First-principles data

According to r2SCAN, from the optical spectrum, orthorhombic MoMn2B4 (Immm, orthorhombic) has a Drude plasma frequency of 4.61 eV.
According to Boltzmann equation in r2SCAN, tetragonal Cd2ZrO4 (P4_322, tetragonal) has a coherence fraction κ_C/(κ_P + κ_C) at 300 K from r2SCAN BTE calculations of 8.48 %, a r2SCAN Boltzmann-transport lattice thermal conductivity anisotropy (highest/lowest direction) at 300 K of 1.09, a lattice contribution to the thermal conductivity along the least conducting axis at 300 K, calculated by solving the BTE with the r²SCAN functional of 5.13 W m-1 K-1, a r2SCAN BTE mode-averaged phonon linewidth normalized by frequency at 300 K of 3.14 % and a κ_l,avg at T = 300 K (r²SCAN) of 5.27 W m-1 K-1.
At the optB86b-vdW level, tetragonal Y2InSi2 (P4/mbm, tetragonal) shows a volume per atom of 21.5 Å³ per atom.
According to r2SCAN+D4, Li2ZrS3 (C2/m) has a bulk modulus B of 52 GPa.
According to Meep, on r2SCAN+rVV10, rhombohedral As3Se2 (R-3m, rhombohedral) has a wire grid polarizer contrast ratio at 248 nm of 26.3 dB and a pass-axis transmittance of the wire grid at 248 nm of 59 %.
At the r2SCAN level, trigonal La2O2Se (P-3m1, trigonal) shows a density of 6.20 g cm⁻³, an energy above the convex hull of competing phases of -116 meV per atom and a cohesive energy of 6.61 eV/atom.
At the r2SCAN level, CrB-type NiB shows a density of 7.31 g cm⁻³, an energy above the convex hull of competing phases of 2 meV per atom, a cohesive energy of 5.67 eV/atom and an electronic DOS g(E_F) of 0.26 per eV per atom. In experiments on it, the density is 7.13 g/cm³ (CrB type).
At the r2SCAN level, the (100) surface of monoclinic Ca2GeO4 (P2_1/c, monoclinic) shows a surface energy σ of 0.83 J m-2.
According to HSE06, Li4Sr2MgGe2N6 (C2/m) has a computed smallest direct band-gap energy E_g,dir of 3.73 eV.
According to r2SCAN, tetragonal Fe2Co3 (I4/mmm, tetragonal) has a bulk modulus B of 202 GPa.
According to r2SCAN+rVV10, tetragonal Ba2LaPt (P4/nmm, tetragonal) has a computed VBM–CBM gap of 0.00 eV.
At the r2SCAN level, TiVO3 (R-3) shows a ΔE_f of -2.99 eV/atom.
According to HSE06, tetragonal MgIn2SnN4 (I-42m, tetragonal) has a computed VBM–CBM gap of 1.31 eV.
According to r2SCAN, the (001) surface of tetragonal Ca4Ni3In16 (P4/mmm, tetragonal) (no spin) has a surface energy σ of 0.58 J m-2.
At the Boltzmann equation in PET-MAD, on a structure that the potential relaxed and DFT didn't level, Ruddlesden–Popper Sr3Ti2O7 (I4/mmm, tetragonal) (temperature: 300) shows an off-diagonal fraction κ_OD/κ_L at 300 K (phonon Boltzmann transport, MLFF) of 20.11 %, a 4-phonon scattering normalised by total scattering for heat-transporting modes at 300 K (phonon Boltzmann equation, MLFF) of 13.2 %, a MLIP-BTE mean free path Λ_50 at 50% thermal conductivity accumulation at 300 K of 3.4 nm, a phonon thermal conductivity along a at 300 K from the BTE with MLIP force constants of 5.33 W m-1 K-1, a κ_lat along the b axis at 300 K from the phonon Boltzmann equation with a machine-learned potential of 5.33 W m-1 K-1 and a lattice thermal conductivity along [001] at 300 K obtained by solving the BTE with MLIP force constants of 3.08 W m-1 K-1.
At the G₀W₀@r2SCAN (with r2SCAN's spin-orbit coupling added) level, monoclinic SbAsTe3 (C2/m, monoclinic) shows a computed direct QP gap (G₀W₀+SOC) of 0.41 eV and a computed difference between the direct and fundamental band gaps (G0W0+SOC) of 0.10 eV.
At the r2SCAN level, triclinic Ca4Ti3SnSi4O20 (P-1, triclinic) shows a shear modulus G of 70 GPa and a Young modulus of 178 GPa.
At the r2SCAN level, the (101) surface of orthorhombic Ti3Pt2Zn (Pmma, orthorhombic) shows a WF of 4.02 eV.
According to the Boltzmann equation for a metal (r2SCAN, scaled by Ziman's formula, with PBEsol's spin-orbit correction), rhombohedral Sc2BiSe (R-3m, rhombohedral) has a phonon-limited resistivity at 77 K from the Ziman formula (r2SCAN, including any spin-orbit correction) of 7.84 uOhm cm.
At the r2SCAN+rVV10 level, rock-salt SrTe (Fm-3m, cubic) shows a largest eigenvalue of κ_lat (r2SCAN, phonon BTE, T = 300 K) of 11.19 W m-1 K-1.
At the r2SCAN+rVV10 level, tetragonal CuAlBr4 (P-42c, tetragonal) shows an orientation-averaged dn/dp of 42.94 10⁻³ per GPa, a highest photoelastic stress coefficient of 31.66 per TPa, a highest AO figure of merit for longitudinal acoustic waves of 44.85 10⁻¹⁵ s³/kg and a largest Brillouin scattering figure of merit n⁷p²/ρv of 517 10⁻⁹ m² s/kg.
According to HSE06, on the structure from r2SCAN+U, of the electrons alone, at long wavelengths, Ca2Mo3O8 (P-1) has a Δn of 0.484 and a refr. index of 2.135.
At the HSE06 level, monoclinic Ag2Al2Se3S (C2, monoclinic) shows a ΔE_f of -0.80 eV/atom.
According to r2SCAN, defect chalcopyrite CdGa2Se4 has a volume per atom of 26.1 Å³ per atom. In experiments on it, the volume is 25.28 Å³/atom (diffraction).
At the HSE06 level, rhombohedral SmSc(BO3)2 (R-3, rhombohedral) shows a volume per atom of 11.3 Å³ per atom.
At the Meep, on r2SCAN with the gap of HSE06 level, rhombohedral Al4C3 (R-3m, rhombohedral) (gap: HSE06, wavelength: 193, period: 80, width: 30, height: 150) shows an extinction ratio of the wire-grid polarizer at 193 nm of 52.9 dB and an optical transmittance of the wire grid at a wavelength of 193 nm of 20 %.
At the HSE06 level, Na2Mo2O7 (Cmce) shows a ΔE_f of -2.03 eV/atom. Experiment gives it a formation enthalpy of -2361 kJ/mol, or -2.2246 eV/atom (orthorhombic, 298 K).
According to r2SCANh, Ca5Ge3O11 (P-1) has a computed VBM–CBM gap of 5.01 eV.
According to r2SCAN, Ba8Ca3Nb5O24 (I4/mmm) has a highest magnetic moment on any atom of 0.10 μB, a net magnetization of 0.02 T, an absolute spin polarisation at the Fermi level of 80 % and a FM stabilisation energy against the most favourable competing order of 4 meV per magnetic atom.
At the r2SCAN level, rhombohedral YCu3Se3 (R-3, rhombohedral) shows a ΔE_f of -0.87 eV/atom.
At the anisotropic Eliashberg theory in r2SCAN level, orthorhombic Hf4AlC2 (Cmcm, orthorhombic) shows a T_c (anisotropic Eliashberg, r2SCAN) of 0.1 K.
According to HSE06, monoclinic HgGe(PO4)2 (C2/m, monoclinic) has a computed VBM–CBM gap of 4.53 eV.